With LDA (VWN), we obtain for cubic NbNiCo4 (space group No. 216) (same cell size and shape as NbIrCo4) a net moment of 0.71 μB/atom. Calculations on orthorhombic Al4NAs3 (space group No. 38) (+2% (010) biaxial strain) with r2SCAN yield a lattice constant a of 3.859 Å, a lattice constant b of 7.523 Å, a lattice constant c of 10.88 Å, a density of 3.647 g/cm³, a mean distance to the nearest neighbour of 2.202 Å and a shortest distance from As to its first shell of neighbours of 2.361 Å. With LDA, we obtain for Pd4InGaAl4 (space group C2/m) (at 9 GPa) a density of states within about 0.2 eV of the Fermi level of 0.246 states/eV per atom. With PBEsol, we obtain for tetragonal RbLiCl2 (space group No. 129) (+0.8% [001] uniaxial strain) a lowest optical phonon at the zone centre (negative if imaginary) of 38.51 cm⁻¹, a mean electronic relative permittivity of 2.613, a long-wavelength refractive index (mean over directions) of 1.616 and a birefringence (extraordinary less ordinary index) of -0.021. Calculations on orthorhombic MgThN2 (space group No. 59) with r2SCAN yield an energy of formation of -1.42 eV/atom. Calculations on hexagonal CaMgGe (space group No. 194) with HISS yield an elastic constant C33 of 39.55 GPa, an elastic constant C44 of 43.38 GPa, a Poisson's ratio (Hill average) of 0.180, a longitudinal speed of sound in a polycrystal of 5.279 km/s, a transverse speed of sound in a polycrystal of 3.299 km/s and an elastic Debye temperature of 377.5 K. Calculations on tetragonal AgIn3P2Se2 (space group No. 115) with SOGGA11-X yield a computed smallest direct gap of 2.755 eV. With r2SCAN, we obtain for tetragonal Ta3In (space group No. 123) a volume of 18.7 Å³/atom. With LDA, we obtain for tetragonal Al4SnSiSe2 (space group No. 82) an energy of formation of -0.24 eV/atom. Calculations on orthorhombic HfZr3Pd8 (space group No. 71) with r2SCAN yield a lowest optical phonon at the zone centre (negative if imaginary) of 23.65 cm⁻¹. With MS0, we obtain for rhombohedral Ca2ScTaO6 (space group No. 148) an energy of formation of -3.38 eV/atom. With PBEsol, we obtain for wurtzite-stannite MgCu2SiS4 ((010) biaxial strain, ε∥ = -3.6%, ε⊥ = 0) a computed smallest direct gap of 2.119 eV. Measurements on unstrained MgCu2SiS4 (Pmn21) find a band gap of 3.2 eV (powder, UV/Vis/NIR diffuse reflectance). With PBEsol, we obtain for tetragonal Al3AsSb2 (space group No. 115) (remark: doubtful) a mean electronic relative permittivity of 11.44, a mean lattice thermal conductivity at 300 K of 25.23 W/(m K), a lattice thermal conductivity across the c axis at 300 K of 28.25 W/(m K), a lattice thermal conductivity along the c axis at 300 K of 19.19 W/(m K), a mean lattice thermal conductivity at 300 K with a single isotope of each element of 25.61 W/(m K) and a long-wavelength refractive index (mean over directions) of 3.382. Calculations on γ-TiCu (space group P4/nmm) (+3% biaxial strain in the (110) plane) with r2SCAN yield a density of states within about 0.2 eV of the Fermi level of 0.589 states/eV per atom, a mean Fermi velocity of 3.932 10⁵ m/s, an energy relative to the unstrained cell of 19.80 meV/atom and a mean in-plane stress, positive in tension of 7.127 GPa. Calculations on trigonal ZrMoSe3Te (space group No. 156) (pressure: 4 GPa) with r2SCAN+rVV10 yield a lowest optical phonon at the zone centre (negative if imaginary) of 28.92 cm⁻¹. Calculations on orthorhombic Hf3CN2 (space group No. 71) with MACE-MPA-0 (machine-learned potential) yield a bulk modulus of 294 GPa. Calculations on rhombohedral niobium dioxide (NbO2) (space group No. 160) with vdW-DF2 yield a volume of 13.3 Å³/atom. Experiment gives NbO2 (I41/a) a volume of 11.71 Å³/atom (diffraction). With mBEEF, we obtain for YTlGeCl6 (space group P312) a volume of 32.6 Å³/atom. With PBEsol, we obtain for tetragonal MgAu2Al (space group No. 123) an elastic Debye temperature of 227.6 K. With PBEsol, we obtain for tetragonal AgAlSiO4 (space group No. 82) a static permittivity of 6.5. Calculations on NbRh2 (space group Fd-3m) with HSE12 yield a volume of 15.1 Å³/atom. Calculations on tetragonal Zr2Co (space group No. 139) with EAM (force field) yield a volume of 18.3 Å³/atom. As measured, Zr2Co (I4/mcm) has a volume of 18.62 Å³/atom (diffraction). With PBEsol, we obtain for rhombohedral Na2PbSnCl6 (space group No. 146) (-3% axial strain along [0001] at fixed cross-section) (remark: without LO-TO splitting) a top optical phonon of 229 cm-1. Calculations on BaIn2 (space group Imma) (-1.5% biaxial strain in the (001) plane) with MACE-MPA-0 (machine-learned potential) yield an energy relative to the unstrained cell of 1.969 meV/atom and a mean in-plane stress, positive in tension of -0.639 GPa. With r2SCAN, we obtain for orthorhombic Sc2Si3 (space group No. 43) an electron-phonon coupling constant λ of 0.372 and an electrons' mean free path at 300 K of 5.711 nm. Calculations on SrTiF5 (space group C2/c) (at 1.5 GPa) with HSE06 yield a lowest optical phonon at the zone centre (negative if imaginary) of 30.65 cm⁻¹. Calculations on InAl4P3Bi2 (space group R3m) with PBEsol yield a shear modulus (Hill average) of 27.06 GPa, a Young's modulus (Hill average) of 70.29 GPa, an elastic constant C11 of 96.11 GPa, an elastic constant C12 of 42.12 GPa, an elastic constant C13 of 32.52 GPa and an elastic constant C33 of 117.8 GPa. Calculations on cubic ScTiAl4 (space group No. 216) (same cell size and shape as ScHfAl4) with HSE06 (remark: without LO-TO splitting) yield a top optical phonon of 490 cm-1. Calculations on orthorhombic ScZnRhO4 (space group No. 74) with MACE-MPA-0 (machine-learned potential) (remark: without LO-TO splitting) yield a top optical phonon of 582 cm-1. With PET-OMat-S (machine-learned potential), we obtain for rhombohedral GdYIr3Ga (space group No. 160) (pressure: 12 GPa) a volume of 17.1 Å³/atom. Calculations on Rb2Li2SeTe (space group P4mm) (on the lattice of K2Li2SeTe) with HSE06 yield a computed smallest direct gap of 3.433 eV. Calculations on InAsO4 (space group I41/amd) with PBEsol yield a static permittivity of 11.0.